Crystal; Space group; experiment; Functional; Remark; Result
Li2VF6; P42/mnm; -; HSE06; -; "highest zone-centre vibrational wavenumber from HSE06, excluding the LO shift 697 1/cm; integrated molar absorption coefficient of the strongest IR line at the HSE06 level 1132 km/mol per formula unit; volume-normalized sum of all IR mode intensities calculated with HSE06 39.77 km/mol per Å³; HSE06 IR intensity ratio I_max/ΣI 30 %; frequency ω of the mode with the highest IR intensity at the HSE06 level 554 1/cm"
Cu2Co(AsO4)2; P-1, triclinic; -; HSE06; -; "highest zone-centre vibrational wavenumber from HSE06, excluding the LO shift 895 1/cm; integrated molar absorption coefficient of the strongest IR line at the HSE06 level 1498 km/mol per formula unit; volume-normalized sum of all IR mode intensities calculated with HSE06 43.46 km/mol per Å³; HSE06 IR intensity ratio I_max/ΣI 22 %; frequency ω of the mode with the highest IR intensity at the HSE06 level 746 1/cm"
Gd2Sn2O7; Fd-3m, cubic; highest zone-centre phonon = 741 cm⁻¹ (Raman); HSE06; -; "highest zone-centre vibrational wavenumber from HSE06, excluding the LO shift 744 1/cm; HSE06-calculated scattering efficiency S of the strongest Raman band above 50 cm⁻¹ 89.4 10⁻⁹ per cm and steradian; total Raman dS/dΩ (HSE06, non-LO modes with ω > 50 cm⁻¹) 237.0 10⁻⁹ per cm and steradian; fraction of the total integrated Raman intensity in the strongest peak (HSE06) 38 %"
σ-Ni2P2O7; P21/c; -; HSE06; -; "highest zone-centre vibrational wavenumber from HSE06, excluding the LO shift 1236 1/cm; integrated molar absorption coefficient of the strongest IR line at the HSE06 level 2104 km/mol per formula unit; volume-normalized sum of all IR mode intensities calculated with HSE06 75.83 km/mol per Å³; HSE06 IR intensity ratio I_max/ΣI 24 %; frequency ω of the mode with the highest IR intensity at the HSE06 level 1078 1/cm"
CaGdO2; R-3m, rhombohedral; -; HSE06; -; highest zone-centre vibrational wavenumber from HSE06, excluding the LO shift 423 1/cm
LaSI; Pbca, orthorhombic; -; HSE06+D3; -; "highest zone-centre vibrational wavenumber from HSE06, excluding the LO shift 320 1/cm; HSE06-calculated scattering efficiency S of the strongest Raman band above 50 cm⁻¹ 198.5 10⁻⁹ per cm and steradian; fraction of the total integrated Raman intensity in the strongest peak (HSE06) 25 %; total Raman dS/dΩ (HSE06, non-LO modes with ω > 50 cm⁻¹) 794.7 10⁻⁹ per cm and steradian; wavenumber of the most intense Raman band calculated with HSE06 196 1/cm"
Ag3InGa2Se6; I-4; -; HSE06; -; highest zone-centre vibrational wavenumber from HSE06, excluding the LO shift 255 1/cm
LaBiO3; R3c, rhombohedral; -; HSE06; -; "highest zone-centre vibrational wavenumber from HSE06, excluding the LO shift 584 1/cm; integrated molar absorption coefficient of the strongest IR line at the HSE06 level 1336 km/mol per formula unit; volume-normalized sum of all IR mode intensities calculated with HSE06 52.56 km/mol per Å³; HSE06 IR intensity ratio I_max/ΣI 28 %; frequency ω of the mode with the highest IR intensity at the HSE06 level 298 1/cm"
Ni2Te3O8; C2/c, monoclinic; -; HSE06; -; highest zone-centre vibrational wavenumber from HSE06, excluding the LO shift 776 1/cm
cubic MgZrF6; -; -; HSE06; -; "highest zone-centre vibrational wavenumber from HSE06, excluding the LO shift 656 1/cm; HSE06-calculated scattering efficiency S of the strongest Raman band above 50 cm⁻¹ 17.0 10⁻⁹ per cm and steradian; total Raman dS/dΩ (HSE06, non-LO modes with ω > 50 cm⁻¹) 26.7 10⁻⁹ per cm and steradian; fraction of the total integrated Raman intensity in the strongest peak (HSE06) 64 %; wavenumber of the most intense Raman band calculated with HSE06 259 1/cm"
Cu2MoO5; C2/m, monoclinic; -; HSE06; -; "highest zone-centre vibrational wavenumber from HSE06, excluding the LO shift 982 1/cm; HSE06-calculated scattering efficiency S of the strongest Raman band above 50 cm⁻¹ 457.8 10⁻⁹ per cm and steradian; total Raman dS/dΩ (HSE06, non-LO modes with ω > 50 cm⁻¹) 1246.7 10⁻⁹ per cm and steradian; fraction of the total integrated Raman intensity in the strongest peak (HSE06) 37 %; wavenumber of the most intense Raman band calculated with HSE06 975 1/cm"
PbGeO4; I-4, tetragonal; -; HSE06; relaxed again to a c axis 9% longer than its try's; "highest zone-centre vibrational wavenumber from HSE06, excluding the LO shift 838 1/cm; integrated molar absorption coefficient of the strongest IR line at the HSE06 level 1699 km/mol per formula unit; volume-normalized sum of all IR mode intensities calculated with HSE06 32.66 km/mol per Å³; HSE06 IR intensity ratio I_max/ΣI 44 %; frequency ω of the mode with the highest IR intensity at the HSE06 level 771 1/cm"
AsN9; P21/c; -; HSE06+D3; -; "highest zone-centre vibrational wavenumber from HSE06, excluding the LO shift 2312 1/cm; HSE06-calculated scattering efficiency S of the strongest Raman band in the 150–450 cm⁻¹ region 58.1 10⁻⁹ per cm and steradian; HSE06 peak area of the strongest Raman mode in the 150–450 cm⁻¹ region, normalized to the area of the entire spectrum 2 %; total Raman scattering efficiency in the 150–450 cm⁻¹ range (HSE06, LO modes excluded) 413.8 10⁻⁹ per cm and steradian"
Ca3MoO6; R-3, rhombohedral; -; HSE06; -; "highest zone-centre vibrational wavenumber from HSE06, excluding the LO shift 801 1/cm; integrated molar absorption coefficient of the strongest IR line at the HSE06 level 2769 km/mol per formula unit; volume-normalized sum of all IR mode intensities calculated with HSE06 80.37 km/mol per Å³; HSE06 IR intensity ratio I_max/ΣI 25 %; frequency ω of the mode with the highest IR intensity at the HSE06 level 377 1/cm"
SrLaMnSbO6; Pc, monoclinic; -; HSE06; -; "highest zone-centre vibrational wavenumber from HSE06, excluding the LO shift 684 1/cm; integrated molar absorption coefficient of the strongest IR line at the HSE06 level 857 km/mol per formula unit; volume-normalized sum of all IR mode intensities calculated with HSE06 56.63 km/mol per Å³; HSE06 IR intensity ratio I_max/ΣI 11 %"
Cr2Sb2O11; R-3m; -; HSE06+D3; -; highest zone-centre vibrational wavenumber from HSE06, excluding the LO shift 1136 1/cm